First-principles data

## CuNbTe2 in #11
DFT (r2SCAN) results
volume: 22.7 Å³ per atom

## GdRuSn in P4/nmm
DFT (r2SCAN) results
mass per unit volume: 9.00 g/cm³
energy relative to competing phases: -28 meV per atom
E_coh per atom: 5.11 eV per atom
DOS(EF): 0.63 per eV per atom

## B7RuSc3 in #63
r2SCAN with the coupling to phonons results
r2SCAN Sommerfeld coefficient: 10.92 mJ/(mol K²)

## AlMgO4Sc in #160
DFT (r2SCAN) results
bulk modulus K: 180 GPa
experimental value: AlMgO4Sc (rhombohedral YbFe2O4-type layered, R-3m): bulk modulus = 143 GPa (300 K, high-pressure synchrotron powder XRD)

## CdMgO4Zn2 in #121
DFT (r2SCAN) results
phononic thermal conductivity κph parallel to the crystallographic a axis at 300 K from the BTE at the r2SCAN level: 15.38 W/(m·K)
lattice thermal conductivity along the b axis at 300 K (BTE, r2SCAN): 15.38 W/(m·K)
κL along c at 300 K (r2SCAN-BTE): 11.81 W/(m·K)
κ-weighted median phonon MFP (r2SCAN, BTE, 300 K): 113.8 nm
directionally averaged lattice thermal conductivity κl at 300 K for a monoisotopic composition (Peierls–Boltzmann equation, r2SCAN): 14.85 W/(m·K)
four-phonon contribution to the total scattering rate of heat-carrying phonons at 300 K (BTE, r2SCAN): 9.0 %

## AgGaMg2S4 in #121
DFT (r2SCAN) results
ΔEf: -1.15 eV per atom

## Ca3RhC4 in Immm
DFT (r2SCAN) results
mass per unit volume: 3.87 g/cm³
energy relative to competing phases: 159 meV per atom
E_coh per atom: 5.42 eV per atom
DOS(EF): 0.47 per eV per atom

## C5Sc4(201) in #55
DFT (r2SCAN) results
surface energy γ: 1.15 J/m2

## Ir2NiTi in #65
DFT (r2SCAN) results
calculated energy band gap: 0.00 eV

## Si3Sn(101) in #115
DFT (r2SCAN) results
remark: may be polar
surface energy γ: 1.12 J/m2

## telluronevskite (Bi3Se2Te)
hybrid DFT (HSE06) results
ΔEf: -0.29 eV per atom

## Au3Pd in #139
DFT (r2SCAN) results
ΔEf: -0.09 eV per atom
experimental value: Au3Pd (alloy, Fm-3m): formation enthalpy = -32 kJ/mol, or -0.082 eV/atom (298 K, direct reaction calorimetry)